With WC, we obtain for perovskite rubidium manganese fluoride (fixed KMnF3 cell) a largest local spin magnetic moment μ_spin of 4.264 μ_B.
With PBE+U, we obtain for CoNb2O8V in Cmm2, No. 35 a largest local spin magnetic moment μ_spin of 2.700 μ_B.
With HSE06, we obtain for cubic perovskite barium ruthenate (4 GPa) a largest local spin magnetic moment μ_spin of 1.094 μ_B.
With optB86b-vdW+U, we obtain for AlF5Mn in Cmcm, No. 63 (ferromagnetic configuration) a largest local spin magnetic moment μ_spin of 4.705 μ_B. Experimentally, AlF5Mn (phase not stated) has an ordered moment of 4.05 μB (for Mn, 1.2 K).
With PBE0, we obtain for Au2FeO4Sc in C2/m, No. 12 (-0.5% equibiaxial strain in (001)) a largest local spin magnetic moment μ_spin of 4.204 μ_B.
With r2SCAN, we obtain for BaBr2Fe2P2 in C2/m, No. 12 a largest local spin magnetic moment μ_spin of 2.093 μ_B.
With SCAN, we obtain for orthorhombic chromium vanadate (ε = -1.5% along [001], all other strain components zero) a largest local spin magnetic moment μ_spin of 2.760 μ_B. When unstrained CrVO4 (CrVO4 type, Cmcm) is measured, the ordered moment is 2.1 μB (for Cr, neutron diffraction).
With RPBE, we obtain for SrFe4Sb12 in Im-3 a largest local spin magnetic moment μ_spin of 0.654 μ_B.
Calculations on CrGaO3 in R3c, No. 161 (fixed InCrO3 cell) with PBE yield a largest local spin magnetic moment μ_spin of 2.540 μ_B.
With LDA, we obtain for FeZnAsCl in Cm (-2.4% biaxial strain in the (001) plane) a largest local spin magnetic moment μ_spin of 3.102 μ_B.
Calculations on AuFeOS in R3m (+1.2% biaxial strain in the (0001) plane) with r2SCAN yield a largest local spin magnetic moment μ_spin of 2.022 μ_B.
Calculations on kappa-AlCCo3 in Pm-3m, No. 221 (fixed MgCo3C cell) with TPSS yield a largest local spin magnetic moment μ_spin of 0.630 μ_B.
With PBE+U, we obtain for CoF6MgNa in C2, No. 5 a largest local spin magnetic moment μ_spin of 3.270 μ_B.
Calculations on FeSbO4 (iron antimonate) in F222, No. 22 (+1.6% equibiaxial strain in (100)) with LDA+U yield a largest local spin magnetic moment μ_spin of 4.019 μ_B.
Calculations on CrHgO4Zn in P4_322, No. 95 with PBE+U yield a largest local spin magnetic moment μ_spin of 2.250 μ_B.
Calculations on CaMnAsBi in I4/mmm (+4.5% biaxial strain in the (001) plane, other dimensions held) with HSE03 yield a largest local spin magnetic moment μ_spin of 4.217 μ_B.
With r2SCAN, we obtain for Mn2O8Ti2Zn in Cmce, No. 64 a largest local spin magnetic moment μ_spin of 3.730 μ_B.
Calculations on CsCoCl3 (cesium cobalt trichloride) in P6_3/mmc, No. 194 with HSE03 yield a largest local spin magnetic moment μ_spin of 2.665 μ_B. Measurements on it find an ordered moment of 3.11 μB (for Co, extrapolated to 0 K, by neutron diffraction, on a single crystal).
With LDA, we obtain for CrKSe2 in R-3m, No. 166 (+1.5% equibiaxial strain in (0001)) a largest local spin magnetic moment μ_spin of 2.939 μ_B.
With PBE, we obtain for BCr3Ru3 in Fd-3m, No. 227 a largest local spin magnetic moment μ_spin of 0.000 μ_B.
Calculations on AlO6Sb2Ti in Pmm2, No. 25 with HSEsol yield a largest local spin magnetic moment μ_spin of 0.797 μ_B.
With HSE06, we obtain for Ba2PVO6 in P4/mmm a largest local spin magnetic moment μ_spin of 1.496 μ_B.
With r²SCAN+rVV10, we obtain for Na6MnCl8 in Fm-3m (+3% uniaxial strain along [110]) a largest local spin magnetic moment μ_spin of 4.441 μ_B.
With r2SCAN, we obtain for Fe6CdO8 in I4/m a largest local spin magnetic moment μ_spin of 3.820 μ_B.
With r2SCAN, we obtain for Rb2FeSi2O6 in C2221 a largest local spin magnetic moment μ_spin of 3.580 μ_B.
Calculations on AuMnV2O7 in C2 with PBE (remark: doubtful) yield a largest local spin magnetic moment μ_spin of 3.123 μ_B.
With rVV10, we obtain for FePS3 in C2/m a largest local spin magnetic moment μ_spin of 3.299 μ_B. Experiment gives it an ordered moment of 4.52 μB (monoclinic layered, single crystal, for Fe, 2 K, single-crystal neutron diffraction).
With AM05, we obtain for BiFeO3 (bismuth ferrite) in R3c, No. 161 (magnetic moments reversed on every other (0001) plane) a largest local spin magnetic moment μ_spin of 3.602 μ_B. Measurements on BiFeO3 (rhombohedrally distorted perovskite, R3c) find an ordered moment of 4.11 μB (single crystal, for Fe).
Calculations on H4CoO2Cl2 in C2/m with PBE yield a largest local spin magnetic moment μ_spin of 2.506 μ_B. Experimentally, it has an ordered moment of 3.3 μB (for Co, roughly, in a ferrimagnetic phase that a magnetic field induces, by neutron diffraction, on a single crystal).
With PBE, we obtain for tapiolite-(Mn) (manganese tantalate) (fixed MgTa2O6 cell) a largest local spin magnetic moment μ_spin of 4.728 μ_B.
With PBE+U, we obtain for CoFO3W in P2_1/c, No. 14 a largest local spin magnetic moment μ_spin of 2.720 μ_B.
Calculations on tapiolite iron(II) tantalate with PBE yield a largest local spin magnetic moment μ_spin of 3.507 μ_B. When FeTa2O6 (P42/mnm) is measured, the ordered moment is 4.08 μB (for Fe).